DFT results

Within hybrid DFT (HSE06), LiIn2Al2As3Se2 (I-4m2) is found to have a calculated band gap of 1.82 eV.
Li2Si4O9 (lithium tetrasilicate) (Ccc2) was studied in hybrid DFT (HSE06), where its calculated band gap equals 7.33 eV.
Within hybrid DFT (HSE06), K3SbS3 (P213) is found to have a calculated band gap of 3.55 eV.
Within DFT (r2SCAN), Ce2Hf5N9 (C2/m) is found to have a calculated band gap of 0.00 eV.
Experimentally, BaSi2 (Pnma) has a band gap of 1.3 eV (orthorhombic, BaSi2 type, 300 K, indirect; one of two listed values). orthorhombic barium disilicide was studied in hybrid DFT (HSE06), where its calculated band gap equals 1.28 eV.
Within r²SCAN+rVV10, NaB3As (P-3m1) is found to have a calculated band gap of 2.63 eV.
Ag3Bi4AuCr16O56 (I4) was studied in hybrid DFT (HSE06), where its calculated band gap equals 1.50 eV.
K31Ga11Te12 (P3) was studied in hybrid DFT (HSE06), where its calculated band gap equals 0.96 eV.
Within hybrid DFT (HSE06), AlCrO3 (P63/mmc) is found to have a calculated band gap of 5.05 eV.
In experiments on ScPO4 (I41/amd), the band gap is 7.2 eV. ScPO4 (scandium phosphate) (I41/a) was studied in hybrid DFT (HSE06), where its calculated band gap equals 6.14 eV.
Within hybrid DFT (HSE06), ZnTe2 (P-421m) is found to have a calculated band gap of 1.42 eV.
Mg8Cd8Zn16GeTe31 (Cm) was studied in HSEsol, where its calculated band gap equals 1.53 eV.
Within DD-r²SCANH with spin-orbit coupling, CeTh7O16 (Fm-3m) is found to have a calculated band gap of 4.02 eV.
Zr2O(AsO4)2 (Cmce) was studied in r²SCAN0, where its calculated band gap equals 7.49 eV.
HfSnO4 (P2/m) was studied in hybrid DFT (HSE06), where its calculated band gap equals 3.30 eV.
CsRbGa2O(BO3)2 (C2221) was studied in hybrid DFT (HSE06), where its calculated band gap equals 5.33 eV.
Experiment gives Bi2O3 (phase not stated) a band gap of 2.8 eV (n-type electrode). Within hybrid DFT (HSE06), Bi2O3 (bismuth oxide) (C2) is found to have a calculated band gap of 3.45 eV.
Within DFT (r2SCAN), K2PdSb2 (Cmcm) is found to have a calculated band gap of 0.91 eV.
Within hybrid DFT (HSE06), scheelite hafnium germanate is found to have a calculated band gap of 6.24 eV.
Na8CdSb2O10 (P-1) was studied in hybrid DFT (HSE06), where its calculated band gap equals 3.71 eV.
AgCu3I4 (I-42m) was studied in HSE06 with spin-orbit coupling, where its calculated band gap equals 2.28 eV.
In experiments on PdSeS (alloy, Pbca), the band gap is 0.65 eV. PdSeS (P21/c) was studied in HSE06 with spin-orbit coupling, where its calculated band gap equals 0.83 eV.
NaHfO(AsO4) (Pna21) was studied in hybrid DFT (HSE06), where its calculated band gap equals 5.48 eV.
Within r²SCAN+rVV10, La3InC24 (P-6m2) is found to have a calculated band gap of 0.00 eV.
Cs14TlAg7In6Cl42 (R-3) was studied in HSEsol, where its calculated band gap equals 1.94 eV.
In the lab, LaBiOS2 (layered BiS2-type, P4/nmm) shows a band gap of 1.1 eV (ceramic, 300 K, ultraviolet photoemission). Within hybrid DFT (HSE06), LaBiOS2 (Pmn21) is found to have a calculated band gap of 1.31 eV.
Within G0W0 with spin-orbit coupling, Sn2TeI2 (Pnma) is found to have a calculated band gap of 1.80 eV.
In2SeS2 (I41md) was studied in hybrid DFT (HSE06), where its calculated band gap equals 2.70 eV.
In4Se5S (Imm2) was studied in hybrid DFT (HSE06), where its calculated band gap equals 0.76 eV.
In the lab, SnO2 (rutile, P42/mnm) shows a band gap of 3.7 eV. SnO2 (Pbcn) was studied in hybrid DFT (HSE06), where its calculated band gap equals 3.07 eV.
ThN2 (C2/c) was studied in DFT (r2SCAN), where its calculated band gap equals 1.08 eV.
Within DFT (r2SCAN), MnSc8In22TcS48 (R3) is found to have a calculated band gap of 1.00 eV.